## SnGe2Se3 in P-3m1, #164, +0.5% biaxial strain in the (0001) plane
PBE results
energy relative to the unstrained cell: 0.305 meV/atom
mean in-plane stress, positive in tension: 0.457 GPa

## Si3N2O3 in Cmc2_1, #36
SCAN results
mean electron mass: 0.58 electron masses

## NaLiMg2Pd2H6 in P-3m1, #164
PBE+SOC results
energy of formation: -0.22 eV per atom

## cubic CsGeI3 in Pm-3m
vdW-DF results
volume: 46.2 Å³ per atom
experiment: CsGeI3 (R3m): volume = 42.79 Å³/atom (293 K, diffraction)

## D022 NbPd3 in I4/mmm, +2.4% biaxial strain in the (100) plane
r2SCAN results
lattice constant c: 8.222 Å
density: 11.00 g/cm³
mean distance to the nearest neighbour: 2.754 Å
shortest distance from Pd to its first shell of neighbours: 2.754 Å
longest distance from Pd to its first shell of neighbours: 2.882 Å
strain normal to the (100) plane: -3.033 %
experiment: unstrained NbPd3 (I4/mmm): a = 3.895, c = 7.913 Å (diffraction)

## Cs2PbCdBr6 in P4/mmm, at 1.5 GPa
PBE results
lattice constant a: 5.741 Å
lattice constant c: 11.25 Å
density: 4.767 g/cm³
mean distance to the nearest neighbour: 3.017 Å
mean distance from the Cd site to its 6 nearest neighbours: 2.803 Å

## MnFe2CoGe2 (manganese iron cobalt germanide) in P3m1, #156
MACE-MPA-0 (machine-learned potential) results
shear modulus (Hill average): 72.50 GPa
Young's modulus (Hill average): 187.5 GPa
elastic constant C11: 283.3 GPa
elastic constant C12: 114.5 GPa
elastic constant C13: 72.37 GPa
elastic constant C33: 277.4 GPa

## InGaN2 in P3m1, -0.75% biaxial strain in the (0001) plane
GFN1-xTB (tight binding) results
lowest optical phonon at the zone centre (negative if imaginary): 78.77 cm⁻¹

## Ti2S3Se in P3m1, #156, -0.75% biaxial strain in the (0001) plane
rev-vdW-DF2 results
density of states within about 0.2 eV of the Fermi level: 0.218 states/eV per atom
energy relative to the unstrained cell: 1.170 meV/atom
mean in-plane stress, positive in tension: -1.132 GPa

## MgRe4O8 (magnesium rhenium oxide) in R-3m, #166
MS2 results
density of states within about 0.4 eV of the Fermi level: 0.233 states/eV per atom

## Zn8Se7Te in R3m, #160
PET-OMat-S (machine-learned potential) results
energy of formation: -0.67 eV per atom

## VNbN (vanadium niobium nitride) in P3m1, #156
MACE-MPA-0 (machine-learned potential) results
shear modulus (Hill average): 47.32 GPa
Young's modulus (Hill average): 133.0 GPa
elastic constant C11: 352.7 GPa
elastic constant C12: 156.3 GPa
elastic constant C13: 175.3 GPa
elastic constant C33: 390.2 GPa

## Fe3CoTe4 (iron cobalt telluride) in P-4m2, #115, +1.5% biaxial strain in the (001) plane
rev-vdW-DF2 results
calculated band gap: 0.00 eV

## Ni-Hg-Sn compound Ni4Hg3Sn3 in P2/m, #10
PBE results
lattice constant a: 5.377 Å
lattice constant b: 4.450 Å
lattice constant c: 7.720 Å
density: 10.72 g/cm³
mean distance to the nearest neighbour: 2.659 Å
β of the conventional cell: 90.37 °

## In4Ga2P3As3 in Cm, #8, -0.75% uniaxial strain along [001]
MACE-MPA-0 (machine-learned potential) results
volume: 26.0 Å³ per atom

## BaPd2P2 in P4/mmm
PET-OMat-S (machine-learned potential) results
remark: without LO-TO splitting
top optical phonon: 292 cm⁻¹

## Hf2Zr3CN4 in I4mm, #107, -1% uniaxial strain along [110]
PET-OMat-S (machine-learned potential) results
energy relative to the unstrained cell: 1.769 meV/atom
uniaxial stress, positive in tension: -4.756 GPa

## PbZrN2 (lead zirconium nitride) in P3m1, #156, at 4.5 GPa
LDA results
volume: 17.6 Å³ per atom

## SnMoTe4 in P2/m
LDA results
density of states within about 0.2 eV of the Fermi level: 0.671 states/eV per atom

## Re2Se3Te, 2D sheet
PBE results
density of states within about 0.2 eV of the Fermi level: 0.287 states/eV per atom

## LiNd2AgAs4 in P-4m2
PET-OMat-S (machine-learned potential) results
volume: 21.5 Å³ per atom

## KAuSeO6 in P312, at 12 GPa
PBE results
remark: doubtful
lattice constant a: 5.058 Å
lattice constant c: 5.254 Å

## Bi2Sb (bismuth antimonide) in C2/m, #12, -1% uniaxial strain along [001]
PBEsol results
longest distance from Sb to its first shell of neighbours: 3.405 Å
mean transverse strain: 0.398 %

## CaHfH6 (calcium hafnium hydride) in C2/m, #12
LDA results
energy of formation: -0.56 eV per atom

## Pt-Ir-Al compound PtIr2Al6 in Pmmm, #47, +1% biaxial strain in the (001) plane
PET-OMAD-S (machine-learned potential) results
energy relative to the unstrained cell: 3.559 meV/atom
mean in-plane stress, positive in tension: 3.263 GPa

## Ge2SbScTe5 in P3m1, #156, +3.6% biaxial strain in the (0001) plane, other dimensions held
r2SCAN results
calculated smallest direct gap: 0.456 eV

## Cd2AsI, sheet
PBE+D3(BJ) results
remark: doubtful
electron affinity: 3.93 eV

## Hg-In compound HgIn in R-3m, #166, -1.2% biaxial strain in the (0001) plane
PBEsol results
density of states within about 0.2 eV of the Fermi level: 0.390 states/eV per atom
mean Fermi velocity: 13.21 10⁵ m/s
mean in-plane stress, positive in tension: -0.800 GPa

## WMoTa2S8 (tungsten molybdenum tantalum sulfide) in P3m1, #156, -1% biaxial strain in the (0001) plane
PBE+D3(BJ) results
volume: 17.8 Å³ per atom

## Pt2GeSi in Pmc2_1, #26
PBE results
energy of formation: -0.55 eV per atom

## Al2AsSb in P3m1, #156
PBEsol+D3 results
lowest optical phonon at the zone centre (negative if imaginary): 52.95 cm⁻¹

## B8 AlP, +0.5% biaxial strain in the (0001) plane
PET-OMat-S (machine-learned potential) results
remark: without LO-TO splitting
top optical phonon: 398 cm⁻¹